Simulation summary

formula; symmetry; system; expt.; theory; remark; result
K4SnO4; P-1; -; volume = 19.83 Å³/atom (diffraction); PBE; -; volume 21.0 Å³ per atom
Ir2 Na1 P2; P3121; -; -; r2SCAN; -; volume 17.5 Å³ per atom
ScPdSn; P-62c; -; -; r2SCAN; -; volume 19.4 Å³ per atom
H1 Ni1 O2; Cmc21; -; -; HSE06; -; volume 8.2 Å³ per atom
TbLuCl6; P-6; -; -; HSE06; 4f levels left out; calculated band gap 5.26 eV
La1 Mn1 Sb2; P4/nmm; -; -; r2SCAN; -; bulk modulus 63 GPa
Ru1 Y2 Zn3; R-3m; -; -; r2SCAN; -; "density 7.25 g/cm³; energy above competing phases 9 meV/atom; cohesive energy 3.57 eV/atom; states at Fermi level 0.53 per eV per atom"
Al1 N9; R32; -; -; r2SCAN; -; "density 1.82 g/cm³; energy above competing phases 599 meV/atom; cohesive energy 4.41 eV/atom"
C15 SrPd2; -; -; volume = 19.97 Å³/atom (diffraction); r2SCAN; -; volume 20.2 Å³ per atom
O6 Pb2 Tc1 V1; P4/nbm; -; -; r2SCAN linear response, Monte Carlo; -; Néel temperature by linear response 586 K
Li6Zn5O8; P1; -; -; r2SCAN; -; volume 10.3 Å³ per atom
B2 Ga1 V2; Pmmn; -; -; r2SCAN; -; formation energy -0.62 eV per atom
Mo1 Si1 Zr1; Pnma; -; -; the RPA on formation and cohesion (on PBEsol's orbitals); -; cohesive energy by the RPA 6.32 eV per atom
Ga6 Pt7 Sc4; Im-3m; -; -; PBEsol, fully quasi-harmonic; -; mean linear thermal expansion at 300 K in the full quasi-harmonic approximation by PBEsol 10.9 10⁻⁶/K
Cd1 Ge1 Se4 Sr1; Ama2; -; -; r2SCAN; -; "density 4.93 g/cm³; energy above competing phases -20 meV/atom; cohesive energy 3.47 eV/atom"
TiVC2; R-3m; compare: mixture; -; BEEF-vdW against the same mixture; -; energy in BEEF-vdW above the mixture of its competing phases 28 meV per atom